Computed values

SrCaHfZrO6 (space group F-43m), at 12 GPa / GLLB-SC / conduction-band effective mass: 0.56 m0
spinel CdIn2O4 / DFT (PBEsol) / ρ_calc: 6.973 g cm⁻³ / mean nearest-neighbour distance: 2.184 Å / a: 9.180 Å / mean Cd-site bond distance (CN = 4): 2.195 Å [measured: density = 6.92 g/cm³ (spinel, powder), a = 9.167 Å (spinel)]
In2S3 (space group Imm2) / PBEsol+D3 (remark: doubtful: it includes the strain energy of another functional's geometry) / formation energy from the elements: -0.66 eV per atom [measured: In2S3 (I41/amd): formation enthalpy = -355.8 kJ/mol (298 K)]
CsCl-type CuZr, -1.5% biaxial strain in the (111) plane / DFT (LDA) / a: 3.177 Å / ρ_calc: 8.022 g cm⁻³ / mean nearest-neighbour distance: 2.732 Å / shortest Cu–neighbor distance in the first coordination shell: 2.732 Å / longest Cu bond length in the first coordination shell: 2.807 Å [measured: unstrained CuZr (amorphous): density = 7.3 g/cm³ (metallic glass); unstrained CuZr (Pm-3m): a = 3.262 Å (experimental value quoted from Pearson's handbook)]
AsSbSeTe2, ultrathin sheet / revPBE (remark: doubtful) / conduction band minimum below the vacuum level: 4.21 eV
YS (space group Fm-3m), on the lattice of LaS / DFT (PBE) / near-Fermi-level density of states (DOS, window half-width ≈ 0.2 eV): 0.606 states/eV per atom / mean Fermi velocity ⟨v_F⟩: 6.837 10⁵ m/s
Ge3Si3N8 (space group R3) / PET-OMat-S+D3(BJ) (machine-learned potential) / C44: 107.0 GPa / Voigt-Reuss-Hill Poisson ratio ν_VRH: 0.270 / theoretical Vickers hardness (H_v, empirical model): 18.32 GPa / v_L (polycrystal): 9.069 km s⁻¹ / transverse sound velocity v_t of the polycrystalline aggregate: 5.088 km s⁻¹ / θ_D from elastic constants: 770.3 K
RbCsCuBr4 (space group I-4m2) / DFT (PBEsol) / calculated energy gap: 0.21 eV
cubic AlF3, -2% biaxial strain in the (001) plane / DFT (r2SCAN) / ΔE vs. the undeformed cell: 12.29 meV/atom / mean biaxial stress (tension positive): -8.173 GPa
W2CrReO12 (space group Imm2) / DFT (PBEsol) / average volume per atom: 13.4 Å³/atom
Ba2ZrSnO6 (space group P4/mmm) / MACE-MPA-0 (machine-learned potential) / wavenumber of the lowest-lying optical phonon at the Brillouin zone centre (negative if imaginary): 72.84 cm-1
Sn2SeTe (space group P4/mmm), +1.5% biaxial strain in the (100) plane / DFT (LDA) / average volume per atom: 28.5 Å³/atom
NiFe (space group R-3m), +1% biaxial strain in the (0001) plane / DFT (PBE) / net magnetization: 1.57 Bohr magnetons per atom [measured: unstrained Fe0.5Ni0.5 (alloy, Fm-3m): saturation moment per atom = 1.69 μB (experimental value quoted from Swartzendruber et al.)]
Nb3Ru6Co2Ni (space group Pmm2), at 12 GPa / PET-OMat-S (machine-learned potential) / average volume per atom: 13.4 Å³/atom
BiSb3Te6 (space group R3m) / SevenNet-l3i5 (machine-learned potential) (remark: doubtful: it includes the strain energy of another functional's geometry) / formation energy from the elements: -0.15 eV per atom
Al4SeS3 (space group P3m1), on the lattice of Ga4SeS3 / PBE+D3(BJ) / calculated minimum direct band gap: 2.296 eV
CdZnBr2I2 (space group Pmm2) / PBE+D3(BJ) / average volume per atom: 34.1 Å³/atom
Ga2Al2SnO8 (space group C2/m), +2% biaxial strain in the (100) plane, other dimensions held / DFT (r2SCAN) (remark: doubtful) / direction-averaged hole mass m_h (harmonic mean): 3.210 m0 / ΔE vs. the undeformed cell: 12.88 meV/atom
V2S5 (space group Cmmm) / DFT (r2SCAN) / net magnetization: 0.07 Bohr magnetons per atom
cubic BaTiO3 (space group Pm-3m) / DFT (PBE) / calculated minimum direct band gap: 1.925 eV [measured: band gap = 3.41 eV (thermal gap from high-temperature equilibrium conductivity (above 600 C), conductivity minimum vs PO2)]
LaSO (space group Cmce), -0.75% uniaxial strain along [100] / DFT (r2SCAN) / average volume per atom: 19.5 Å³/atom [measured: unstrained LaSO (Cmce): volume = 19.43 Å³/atom (diffraction)]
AgNiCu2 (space group P4mm) / SevenNet-l3i5 (machine-learned potential) / bulk modulus K: 135 GPa
BAl2P2As (space group Imm2) / DFT (PBE) (remark: doubtful: it includes the strain energy of another functional's geometry) / formation energy from the elements: -0.29 eV per atom
Mn3AuZn2 (space group Cmmm), -1.6% uniaxial strain along [001] / MACE-MPA-0 (machine-learned potential) / ΔE vs. the undeformed cell: 0.627 meV/atom / stress along the uniaxial loading direction (positive for tension): -0.813 GPa